MS-B86bl predicts that orthorhombic LaRhSi2 (Cmcm) (-1% uniaxial strain along [010]) has a density of electronic states g(E) within roughly 0.2 eV on either side of the Fermi level of 0.520 states/eV per atom.
r²SCAN gives tetragonal In2SnTe (I-42d) an a-axis length of 6.606 Å, a unit-cell edge length c of 13.40 Å, a density of 5.407 g/cm3 and a mean nearest-neighbour distance of 2.837 Å.
r²SCAN gives tetragonal Ge2Ta2W (P4/mbm) a volume of 16.0 Å³ per atom.
GGA-PBEsol predicts that tetragonal Co2FeGa4 (I4/mmm) (-1.2% biaxial strain in the (001) plane) (remark: doubtful) has a density of electronic states g(E) within roughly 0.2 eV on either side of the Fermi level of 0.556 states/eV per atom.
PET-MAD-S 1.6 (machine-learned potential) gives tetragonal Ag3Ga2Se6Y (I-4) a volume of 26.6 Å³ per atom.
rSCAN gives K3BBi2 (C2/c) an average electron effective mass of 0.50 m0.
GGA-PBEsol gives monoclinic GeSe2SnY4 (P2/m) (remark: doubtful: two programs disagree under PBEsol) an Im(ñ) at 589 nm of 2.199.
GGA-PBEsol gives rhombohedral B2HfO6Pb (R-3) a Debye temperature from elastic wave velocities of 384.1 K.
GGA-PBEsol gives triclinic Au2PbSn3Sr3 (P1) (Cm order with 33% unlike pairs) a volume of 28.3 Å³ per atom.
HSE predicts that A15 IrTi3 (+2% uniaxial strain along [001], other dimensions held) has a calculated Eg of 0.00 eV. As measured, unstrained IrTi3 (Pm-3n) has a band gap of 0 eV (a metal, no gap).
GFN1-xTB (tight binding) predicts that monoclinic Se12Ti3Zr (Cm) (-0.5% uniaxial strain along [100]) (remark: doubtful) has a strain energy of 0.431 meV atom⁻¹ and a stress along the uniaxial loading direction (positive for tension) of -1.345 GPa.
HSE gives Sr2HfNbSe6 (P4/mmm) a calculated Eg of 0.00 eV.
PET-OMat-S (machine-learned potential) gives orthorhombic N2NbV (Fdd2) a volume of 9.9 Å³ per atom.
GGA-PBEsol predicts that TaSi5Ge6 (C222) has a density of electronic states g(E) within roughly 0.4 eV on either side of the Fermi level of 0.327 states/eV per atom.
SevenNet-0 (machine-learned potential) predicts that B7NP3As3 (R3m) (remark: without LO-TO splitting) has a top zone-centre optical mode of 923 cm-1.
r²SCAN predicts that cubic Hf3Ru (Pm-3n) has a density of 13.82 g/cm3, a mean nearest-neighbour distance of 2.753 Å, an a-axis length of 5.348 Å and an average Hf-site bond length (14 nearest neighbors) of 3.107 Å.
HSE gives orthorhombic Fe3Ni6PdPt2 (Pmm2) (at 2.5 GPa) a calculated Eg of 0.00 eV.
MACE-MPA-0 (machine-learned potential) gives Nb2C (P-3m1) (+1.5% biaxial strain in the (10-10) plane) a strain energy of 5.798 meV atom⁻¹ and a ⟨σ∥⟩ (tension positive) of 3.904 GPa.
HSE gives orthorhombic Nb2Se8VW (Cmmm) (remark: doubtful: it includes the strain energy of another functional's geometry) a ΔHf of -0.59 eV atom⁻¹.
r2SCAN+rVV10 predicts that Ga6SeTe8 (P3m1) has a volume of 26.2 Å³ per atom.
r²SCAN gives trigonal Cd3SSe5Zn3 (P3m1) a harmonic average of the effective mass of holes over crystal directions of 0.376 m0.
r²SCAN gives tetragonal Ag2GaInPt4 (P4/mmm) (-1% biaxial strain in the (001) plane) an a-axis length of 2.915 Å, a unit-cell edge length c of 30.20 Å, a density of 15.28 g/cm3, a mean nearest-neighbour distance of 2.749 Å, a shortest Ag–X distance (X in the first shell) of 2.876 Å and a longest Ag–neighbour distance in the first coordination sphere of 2.915 Å.
r²SCAN gives triclinic C10HgMn2O10 (P-1) (at 1.5 GPa) an average electron effective mass of 2.31 m0.
SOGGA gives rhombohedral GeH12SiSr2 (R-3m) (-1.2% biaxial strain in the (0001) plane) a strain energy of 1.163 meV atom⁻¹ and a ⟨σ∥⟩ (tension positive) of -1.376 GPa.
LDA predicts that TaIr2 (Fd-3m) has a density of electronic states g(E) within roughly 0.2 eV on either side of the Fermi level of 1.204 states/eV per atom.
GGA-PBEsol predicts that a two-dimensional crystal of zinc(II) iodide has an average in-plane Young's modulus Y2D of 31.55 N/m.
r2SCAN+rVV10 gives triclinic C8H6O4S2W (P-1) a harmonic average of the effective mass of holes over crystal directions of 3.724 m0.
GGA-PBEsol gives monoclinic Al2In2P3Sb (Cm) a volume of 24.6 Å³ per atom.
r²SCAN gives ZrTiO4 (P21) (+2.25% shear strain between [010] and [001]) a strain energy of 1.415 meV atom⁻¹ and a shearing stress of 1.933 GPa.
N12 gives KInCl3 (R-3) a compression modulus of 16 GPa.
GGA-PBEsol gives rhombohedral Al3As5In4Sb2 (R3m) a volume of 27.7 Å³ per atom.
r²SCAN gives LiBa2CuSb2 (P-6m2) an average electron effective mass of 0.36 m0.